According to DFT (PBE), HgMg3S2Se2 in Cm, monoclinic (lattice parameters set to Cd3HgS2Se2 values) (remark: doubtful) has a m_h* (harmonic average over directions) of 0.799 m_e.
At the DFT (LDA) level, HfSn3S2Se6 in P3m1 (+1.6% biaxial strain in the (0001) plane, other dimensions held) shows a computed E_g^dir of 0.825 eV.
At the PET-OMat-S (machine-learned potential) level, T′-Pr2CuO4 in I4/mmm shows an atomic volume of 14 Å3/atom. Experiment gives Pr2CuO4 (I4/mmm) a volume of 13.69 Å³/atom (diffraction).
According to DFT (PBEsol), Ag2TaNbO6 in R3 (+4.5% biaxial strain in the (0001) plane) has a strain component in the direction normal to (0001) of -4.596 %.
According to DFT (PBEsol), CoNi in Pm-3m, cubic has an electronic density of states near the Fermi level (within about 0.2 eV) of 1.752 states/eV per atom, an average v_F of 2.068 10⁵ m/s, a near-E_F spin polarization of -84.33 %, a maximum local spin moment of 1.651 μ_B and a total-energy difference E − E_P4/nmm of 165.5 meV/atom. In the lab, CoNi (alloy, Fm-3m) shows an ordered moment of 1.8 μB (for Co, neutron diffuse scattering).
According to MACE-MPA-0 (machine-learned potential), BO4P in C2, monoclinic has an E_form of -2.2 eV/atom.
According to DFT (PBEsol), FeGa2Te4 in P-42m (+2% biaxial strain in the (001) plane) (remark: not the ground state) has a net spin moment of 0.6 μB/atom.
According to DFT (PBEsol), cooperite (PtS) (+2% biaxial strain parallel to (001), zero out-of-plane strain) has a lowest q = 0 optical phonon frequency ν_opt (minus sign if imaginary) of 104.9 cm^-1.